Simulation summary

GdGaO3 (gadolinium orthogallate) [R-3c], keeping the GdAlO3 lattice by LDA+U → max. atomic spin moment m_s 6.862 μ_B
CuGeF6 [P-1] by DFT-HSE06 → max. atomic spin moment m_s 0.869 μ_B
NaFeO6Cl [P312] by r²SCAN+rVV10 → max. atomic spin moment m_s 1.673 μ_B
NaIrF6 [R-3m] by PBEsol+SOC → max. atomic spin moment m_s 0.557 μ_B, maximum absolute m_orb over all atomic sites 0.187 μ_B
GdYO2F2 [C2/m] by r²SCANh → max. atomic spin moment m_s 6.939 μ_B, enthalpy of mixing ΔH_mix from the R-3m end members GdOF and YOF 2.115 meV per atom
AgCuF6 [R-3], (11-20)-plane biaxial strain: +2.4% by TASK → max. atomic spin moment m_s 0.908 μ_B
NaCeS2 [R-3m], keeping the NaCeSe2 lattice by DFT (LDA) → max. atomic spin moment m_s 0.875 μ_B
alpha-AuO2F6, external pressure of 4 GPa by B3LYP → max. atomic spin moment m_s 0.323 μ_B
CaNi4O8 [R-3m], -1% uniaxial strain along [0001] by HISS → max. atomic spin moment m_s 1.749 μ_B, E_strained − E_unstrained 0.536 meV per atom, axial stress under uniaxial loading (tensile positive) -1.446 GPa
Sr2Mn2OSe2F2 [I4/mmm] by r²SCAN+rVV10 → max. atomic spin moment m_s 4.118 μ_B
Mn2RuC6As6 [P-31m] by mBEEF → max. atomic spin moment m_s 4.264 μ_B
CaFe2I6 [C2/m] by DFT-r2SCAN → max. atomic spin moment m_s 3.578 μ_B
KFe2IO6 [R3] by DFT-r2SCAN → max. atomic spin moment m_s 3.853 μ_B
CuSeO3 (copper(II) selenite) [P-1] by HSE03 (remark: not the ground state) → max. atomic spin moment m_s 0.746 μ_B [measured: CuSeO3 (P21/c): ordered moment = 0.73 μB (for Cu, the larger of two copper sites' moments, at 1.5 K, by neutron diffraction, on a powder and a single crystal)]
nickel(II) orthosilicate spinel, (110)-plane biaxial strain: +1.6%, cell clamped out of plane by TASK → max. atomic spin moment m_s 1.691 μ_B [measured: unstrained Ni2SiO4 (Pnma): ordered moment = 2.08 μB (for Ni, 2 K, neutron powder diffraction)]
CuV2O6 [P-1] by TPSSh → max. atomic spin moment m_s 0.658 μ_B [measured: ordered moment = 0.7 μB (triclinic, for Cu, 0 K, powder neutron diffraction with NMR extrapolation)]
Rb2MnCl4 (dirubidium manganese tetrachloride) [I4/mmm] by LMBJ → max. atomic spin moment m_s 4.459 μ_B [measured: ordered moment = 4.4 μB (tetragonal, for Mn, 4.2 K)]
CsRb2CeCl6 [R3] by DFT-HSE06 → max. atomic spin moment m_s 0.985 μ_B
CaRuO4 [I41/a], (001)-plane biaxial strain: +1% by r²SCAN+rVV10 → max. atomic spin moment m_s 0.904 μ_B, E_strained − E_unstrained 1.443 meV per atom, direction-averaged in-plane stress σ_ip (positive for tension) 1.797 GPa
K2MnCl4Br2 [I4/mmm], (001)-plane biaxial strain: +1.2% by r²SCAN+SOC → max. atomic spin moment m_s 3.134 μ_B, maximum absolute m_orb over all atomic sites 0.004 μ_B
K2FeGeTe4 [I-42m], +1% [001] uniaxial strain by M06-SX (remark: doubtful: the cell isn't fully relaxed) → max. atomic spin moment m_s 3.647 μ_B, E_strained − E_unstrained 1.237 meV per atom, axial stress under uniaxial loading (tensile positive) 0.644 GPa
BaMnSO [P21/m], (010)-plane biaxial strain: +2%, cell clamped out of plane by AK13 → max. atomic spin moment m_s 4.352 μ_B
MnTiF6 (manganese(II) hexafluorotitanate) [R-3] by DFT-HSE06 → max. atomic spin moment m_s 4.475 μ_B
double perovskite Sr2CrSbO6 [C2/m] by DFT-r2SCAN → max. atomic spin moment m_s 2.551 μ_B [measured: Sr2CrSbO6 (P-1): ordered moment = 2.368 μB (for Cr, 2 K, neutron powder diffraction)]